HSE06 with spin–orbit coupling run on hexagonal diamond Si in P63/mmc, electrons finished: largest ratio of power factor to scattering time at 300 K = 27 ×10¹⁰ W/(m K² s), largest ratio of power factor to scattering time at 600 K = 82 ×10¹⁰ W/(m K² s), largest ratio of power factor to scattering time at 900 K = 150 ×10¹⁰ W/(m K² s)
r²SCAN with spin–orbit coupling run on Zn₄O₃S in No. 121, electron carriers finished: Seebeck coefficient S at T = 600 K and doping concentration 1e+18 cm⁻³ = -370 uV/K, Seebeck coefficient S at T = 600 K and doping concentration 1e+19 cm⁻³ = -184 uV/K, Seebeck coefficient S at T = 600 K and doping concentration 1e+20 cm⁻³ = -60 uV/K
r²SCAN with spin–orbit coupling run on La3BO3N2 in Pnma, holes finished: Seebeck coefficient S at T = 600 K and doping concentration 1e+18 cm⁻³ = 662 uV/K, Seebeck coefficient S at T = 600 K and doping concentration 1e+19 cm⁻³ = 464 uV/K, Seebeck coefficient S at T = 600 K and doping concentration 1e+20 cm⁻³ = 270 uV/K, Seebeck coefficient S at T = 600 K and doping concentration 1e+21 cm⁻³ = 102 uV/K
r²SCAN+U run on Ni₃Fe₄P₆O₂₄ in No. 2 finished: cell volume per atom = 10.9 Å³/atom; vs experiment: volume = 11.16 Å³/atom (293 K, diffraction)
r²SCAN with spin–orbit coupling run on NbAg₃Se₂S₂ in No. 35, hole carriers finished: Seebeck coefficient S at T = 900 K and doping concentration 1e+18 cm⁻³ = 726 uV/K, Seebeck coefficient S at T = 900 K and doping concentration 1e+19 cm⁻³ = 528 uV/K, Seebeck coefficient S at T = 900 K and doping concentration 1e+20 cm⁻³ = 333 uV/K, Seebeck coefficient S at T = 900 K and doping concentration 1e+21 cm⁻³ = 149 uV/K
DFT (r2SCAN) run on gamma-CaP₂O₆ finished: high-frequency dielectric constant ε∞ = 2.50, phonon contribution to the static permittivity = 3.52, refractive index = 1.58, birefringence = 0.012, reflectance in the transparent region below the gap = 0.051, electronic part of the polarisability (αel) = 9.40 Å³ per formula unit; vs experiment: CaP2O6 (amorphous): refractive index = 1.5469 (at 546.06 nm, melt-quenched glass)
r²SCAN+rVV10 run on Rb₃AsSe₄ in No. 62, at 300 K finished: median mean free path of heat-carrying phonons = 11 nm, median group speed of heat-conducting phonon modes = 1.3 km/s, median phonon scattering time for heat-carrying modes = 7.2 ps
HSE06 with spin–orbit coupling run on U2SiO8·2H2O in Fddd, electrons (remark: The electrons are so heavy that they may hop rather than move in bands, which the calculation assumes) finished: Seebeck coefficient S at T = 300 K and doping concentration 1e+18 cm⁻³ = -770 uV/K, Seebeck coefficient S at T = 300 K and doping concentration 1e+19 cm⁻³ = -572 uV/K, Seebeck coefficient S at T = 300 K and doping concentration 1e+20 cm⁻³ = -374 uV/K, Seebeck coefficient S at T = 300 K and doping concentration 1e+21 cm⁻³ = -178 uV/K